According to DFT (PBE), Sr2HfRuO6 (P4/mmm) (+3% biaxial strain in the (110) plane) has a magnetic moment of 0.20 μB per atom.

According to DFT-LDA, tetragonal Ni9GaAl2 (P4/mmm) (+2% uniaxial strain along [100]) has a magnetic moment of 0.08 μB per atom.

At the AM05 level, orthorhombic MnFeP2 (Pmc21) shows a magnetic moment of 0.20 μB per atom.

According to DFT (PBEsol), D022 Ni3Cr (remark: not the ground state) has a magnetic moment of 0.29 μB per atom.

At the DFT (PBEsol) level, orthorhombic Pb2SbVO6 (Pmm2) shows a magnetic moment of 0.07 μB per atom.

According to RPBE, hexagonal Rb4CuPBr3 (P-6m2) (at 2 GPa) has a magnetic moment of 0.00 μB per atom.

At the rVV10 level, Mn3Co3Pt2 (P4mm) (+2% biaxial strain in the (001) plane) (remark: not the ground state) shows a magnetic moment of 2.01 μB per atom.

At the DFT-LDA level, rhombohedral PtFe (R-3m) (+4.5% shear strain between [0001] and [1-100]) shows a magnetic moment of 1.52 μB per atom. In the lab, unstrained PtFe (L1_0, P4/mmm) shows a saturation moment per atom of 1.7 μB (approximate value, magnetometry).

According to r2SCAN+rVV10, cubic RuCu2 (Fm-3m) has a magnetic moment of 0.64 μB per atom.

According to DFT (PBEsol), rhombohedral PrSc3B4O12 (R32) has a magnetic moment of 0.10 μB per atom.

At the DFT (PBE) level, KGdCr2O6 (P4/mmm) shows a magnetic moment of 1.10 μB per atom.

According to rVV10, CrPtS4 (P2/m) (+3% biaxial strain in the (100) plane) has a magnetic moment of 0.42 μB per atom.

At the PBE+U level, Ni3SnTeO8 (Fdd2) shows a magnetic moment of 0.15 μB per atom.

At the DFT (PBE) level, monoclinic Fe4PtNi3 (C2/m) (+1.5% biaxial strain in the (001) plane, other dimensions held) shows a magnetic moment of 1.65 μB per atom.

At the DFT (PBEsol) level, TiMnGa2 (Cmmm) (+2.25% biaxial strain in the (001) plane, other dimensions held) shows a magnetic moment of 0.61 μB per atom.

According to DFT (r2SCAN), trigonal EuAl2Si2 (P-3m1) (+0.5% uniaxial strain along [0001]) has a magnetic moment of 1.38 μB per atom. In the lab, unstrained EuAl2Si2 (P-3m1) shows a saturation moment per atom of 1.4 μB (single crystal, in a saturating field, 2 K, SQUID magnetisation).

According to DFT (PBE), orthorhombic MnNiGe (Pnma) (+2.4% uniaxial strain along [010]) has a magnetic moment of 0.99 μB per atom.

According to DFT (PBEsol), a free-standing 2D crystal of CoMoS2Se2 (-3% uniaxial strain in its plane, at right angles to a shortest lattice vector) has a magnetic moment of 0.16 μB per atom.

According to r2SCAN+D3(BJ)-ATM, monoclinic VHfS4 (P2/m) has a magnetic moment of 0.17 μB per atom.

According to DFT (PBEsol), FeCo2Ni (Cmmm) has a magnetic moment of 1.65 μB per atom.

At the DFT (r2SCAN) level, C14 ZrMn2 (P63/mmc) shows a magnetic moment of 0.69 μB per atom.

At the rev-vdW-DF2 level, W2V2SeTe7 (P3m1) (on the lattice of W2Mo2SeTe7) shows a magnetic moment of 0.14 μB per atom.

According to DFT-LDA, tetragonal W4VN5 (I4/m) (on the lattice of Nb4VN5) has a magnetic moment of 0.20 μB per atom.

At the DFT (PBE) level, orthorhombic CoCuAl (Imma) (at 4 GPa) shows a magnetic moment of 0.29 μB per atom.

At the SCAN level, tetragonal Pt2CoNi (I-4m2) shows a magnetic moment of 0.87 μB per atom.

According to PW91, tetragonal MgFe3Se4 (P-4m2) (spins alternating (110) planes) has a magnetic moment of 0.00 μB per atom.

According to RPBE, rhombohedral CdMnTi2O6 (R-3) (R-3 order with 100% unlike pairs) has a magnetic moment of 0.50 μB per atom.

At the AM05 level, a sheet of RuCoCl6 shows a magnetic moment of 0.09 μB per atom.

At the PBE+D3(BJ) level, hexagonal ReMoS2Se2 (P-6m2) shows a magnetic moment of 0.08 μB per atom.

At the DFT (PBE) level, orthorhombic cadmium manganite (CdMn2O4) (Fddd) shows a magnetic moment of 0.00 μB per atom.

At the AM05 level, orthorhombic MnCoNi6 (Pmm2) shows a magnetic moment of 1.08 μB per atom.

According to DFT (PBEsol), tetragonal CaMnBi2 (P4/nmm) (+3.6% biaxial strain in the (100) plane) has a magnetic moment of 0.00 μB per atom.